Calculated properties

HSE06@PBE predicts that Si₃Ge(0 1 0) surface [Imm2, orthorhombic] (6.4-Å-thick slab passivated with hydrogen) has a computed band gap of 1.55 eV.
r2SCAN meta-GGA predicts that B31 NiSi(0 0 1) surface (film thickness 8.4 Å) has a work function of 4.47 eV. Experiment gives NiSi (Pnma) a work function of 4.82 eV.
DFT (PBEsol) gives TiSiO₄(1 0 0) surface [Pmn2₁, orthorhombic] (film thickness 4.2 Å) a mean distance to the nearest neighbour of 1.708 Å, a distance between the film's outermost nuclei of 4.673 Å and a shortest distance between two atoms of 1.538 Å.
DFT (PBEsol) predicts that a film, in (100) orientation, of Ba₄Sr (approximately 11 Å thick, {210} in cubic notation, with lanthanum replacing the outermost barium) has a mean distance to the nearest neighbour of 3.932 Å, a height between the outermost atoms of 8.125 Å and a distance from a replaced site to the nearest atom of the rest of the film of 3.729 Å.
PW91 predicts that marcasite-type FeP₂(0 1 0) surface (film thickness 14.1 Å) (remark: doubtful) has an ionization potential of 5.24 eV.
DFT (PBE) gives Na₂Re₂AsP [P4mm, tetragonal] (+3% biaxial strain in the (001) plane) a density of states within about 0.4 eV of the Fermi level of 0.579 states/eV per atom.
DFT (PBEsol) gives ZnO [F-43m] a volume of 11.8 Å³ per atom. As measured, ZnO (P63mc) has a volume of 11.90 Å³/atom (293 K, diffraction).
DFT (PBEsol) predicts that Ga₃Al₂Sb₅ [Imm2, orthorhombic] (remark: doubtful: it includes the strain energy of another functional's geometry) has a formation energy of -0.12 eV per atom.
DFT (PBE) gives the (11-20) surface of YAgF4 [R-3m] (7.9 Å film) an electron affinity of 3.48 eV.
DFT (PBE) predicts that Si2CGe [P3m1] has a density of states within about 0.2 eV of the Fermi level of 0.248 states/eV per atom and a mean Fermi velocity of 5.326 10⁵ m/s.
DFT (PBEsol) predicts that Rh(3 1 1) surface [Fm3̄m, cubic] (film thickness 12.5 Å) has a work function of 4.89 eV. Experiment gives Rh (Fm-3m) a work function of 4.98 eV (thermionic).
SevenNet-0 (machine-learned potential) gives O substituting for F in Li₂F [P3̄m1, trigonal] (1/9 substitution) a substitution energy of -0.07 eV.